First-principles data

- cubic V4WZr [F-43m]: r²SCAN density 8.734 g cm⁻³, average distance from each atom to its closest neighbor 2.666 Å, lattice constant a 7.141 Å, mean distance d_avg of the 16 nearest atoms from the Zr site 2.993 Å
- rhombohedral Hg4S2Te3Zn [R3m]: r²SCAN density 7.239 g cm⁻³, average distance from each atom to its closest neighbor 2.605 Å, lattice constant a 4.399 Å, lattice constant c 53.98 Å, mean distance d_avg of the 4 nearest atoms from the Hg site 2.729 Å
- tetragonal Ag4BrI3 [I-42m]: r²SCAN density 5.410 g cm⁻³, average distance from each atom to its closest neighbor 2.774 Å, lattice constant a 6.496 Å, lattice constant c 12.98 Å, mean distance d_avg of the 4 nearest atoms from the I site 2.838 Å
- tetragonal Mn2NiSi [P4/mmm]: PBEsol density 7.441 g cm⁻³, average distance from each atom to its closest neighbor 2.462 Å, lattice constant a 3.482 Å, lattice constant c 3.619 Å, mean distance d_avg of the 8 nearest atoms from the Ni site 2.487 Å
- zinc-blende GeSn: r²SCAN density 5.519 g cm⁻³, average distance from each atom to its closest neighbor 2.654 Å, average bond length from Ge to its 4 closest atoms 2.654 Å, average bond length from Sn to its 4 closest atoms 2.654 Å
- SrAu2GeSn [Imm2]: r²SCAN density 9.685 g cm⁻³, average distance from each atom to its closest neighbor 2.763 Å, lattice constant a 4.322 Å, unit cell dimension b 4.499 Å, lattice constant c 11.87 Å, mean distance d_avg of the 5 nearest atoms from the Ge site 2.680 Å
- rhombohedral Ga2N5ScY2 [R3m]: HSE06 density 4.919 g cm⁻³, average distance from each atom to its closest neighbor 2.058 Å, lattice constant a 3.443 Å, lattice constant c 42.65 Å, mean distance d_avg of the 4 nearest atoms from the Y site 2.211 Å
- orthorhombic CrIrNiPt [Pmmm]: r²SCAN density 15.60 g cm⁻³, average distance from each atom to its closest neighbor 2.626 Å, lattice constant a 3.628 Å, unit cell dimension b 3.798 Å, lattice constant c 3.848 Å, mean distance d_avg of the 12 nearest atoms from the Cr site 2.658 Å
- MoAgNi2 [I4/mmm]: r²SCAN density 10.11 g cm⁻³, average distance from each atom to its closest neighbor 2.578 Å, lattice constant a 4.209 Å, lattice constant c 5.956 Å, mean distance d_avg of the 12 nearest atoms from the Ag site 2.711 Å
- orthorhombic NiSiTi [Pnma]: PBEsol density 5.822 g cm⁻³, average distance from each atom to its closest neighbor 2.375 Å, lattice constant a 6.093 Å, unit cell dimension b 3.626 Å, lattice constant c 6.953 Å, mean distance d_avg of the 12 nearest atoms from the Ni site 2.608 Å [lab value: a = 6.139 Å (powder, Guinier X-ray diffraction, on the paper's own axes)]
- AgCoP [F-43m]: r²SCAN density 7.170 g cm⁻³, average distance from each atom to its closest neighbor 2.459 Å, lattice constant a 5.680 Å, mean distance d_avg of the 4 nearest atoms from the Ag site 2.459 Å
- Ta2NbAsP2 [Cc]: r²SCAN density 10.02 g cm⁻³, average distance from each atom to its closest neighbor 2.545 Å, lattice constant a 11.52 Å, unit cell dimension b 4.766 Å, lattice constant c 9.173 Å, lattice parameter β (conventional cell) 128.8 °
- tetragonal Ga2ScZr3 [P-4m2]: r²SCAN density 6.153 g cm⁻³, average distance from each atom to its closest neighbor 2.827 Å, lattice constant a 4.036 Å, lattice constant c 7.589 Å, mean distance d_avg of the 9 nearest atoms from the Ga site 2.900 Å
- orthorhombic CuMo3 [Cmmm]: r²SCAN density 9.905 g cm⁻³, average distance from each atom to its closest neighbor 2.637 Å, lattice constant a 3.199 Å, unit cell dimension b 4.269 Å, lattice constant c 8.628 Å, mean distance d_avg of the 14 nearest atoms from the Cu site 2.822 Å
- orthorhombic HfMo3NbTa [Cmm2]: r²SCAN density 11.95 g cm⁻³, average distance from each atom to its closest neighbor 2.742 Å, lattice constant a 3.250 Å, unit cell dimension b 4.717 Å, lattice constant c 13.42 Å, mean distance d_avg of the 14 nearest atoms from the Hf site 3.038 Å
- tetragonal lithium aluminum disulfide [I-42d]: r²SCAN density 2.056 g cm⁻³, average distance from each atom to its closest neighbor 2.305 Å, lattice constant a 5.569 Å, lattice constant c 10.21 Å, mean distance d_avg of the 4 nearest atoms from the Al site 2.260 Å
- tetragonal ClFRb [I4/mmm]: HSE06 density 3.010 g cm⁻³, average distance from each atom to its closest neighbor 2.430 Å, lattice constant a 4.020 Å, mean distance d_avg of the 5 nearest atoms from the Rb site 2.838 Å
- orthorhombic P2ScY2Zr [Immm]: r²SCAN density 4.987 g cm⁻³, average distance from each atom to its closest neighbor 2.870 Å, average bond length from Sc to its 8 closest atoms 2.844 Å, average bond length from Zr to its 8 closest atoms 2.840 Å
- orthorhombic Cu3Mo4Pt [Fmm2]: r²SCAN density 11.38 g cm⁻³, average distance from each atom to its closest neighbor 2.622 Å, lattice constant a 5.279 Å, unit cell dimension b 8.793 Å, lattice constant c 9.679 Å, mean distance d_avg of the 12 nearest atoms from the Cu site 2.705 Å
- orthorhombic SiZr5 [Cmmm]: r²SCAN density 6.387 g cm⁻³, average distance from each atom to its closest neighbor 3.013 Å, lattice constant a 4.309 Å, unit cell dimension b 13.35 Å, lattice constant c 4.378 Å, mean distance d_avg of the 14 nearest atoms from the Zr site 3.275 Å
- rhombohedral CdSSe3Zn3 [R3m]: r²SCAN density 6.263 g cm⁻³, average distance from each atom to its closest neighbor 2.643 Å, lattice constant a 3.774 Å, lattice constant c 37.24 Å, mean distance d_avg of the 6 nearest atoms from the Zn site 2.647 Å
- cubic CaCr4MnSe8 [F-43m]: r²SCAN density 4.823 g cm⁻³, average distance from each atom to its closest neighbor 2.555 Å, lattice constant a 10.88 Å, mean distance d_avg of the 4 nearest atoms from the Ca site 2.694 Å
- tetragonal Co2VZn [I4/mmm]: r²SCAN density 8.468 g cm⁻³, average distance from each atom to its closest neighbor 2.461 Å, average bond length from Zn to its 8 closest atoms 2.462 Å
- tetragonal B2CTe [I-42d]: r²SCAN density 5.808 g cm⁻³, average distance from each atom to its closest neighbor 1.855 Å, lattice constant a 4.586 Å, lattice constant c 8.768 Å, mean distance d_avg of the 4 nearest atoms from the Te site 2.295 Å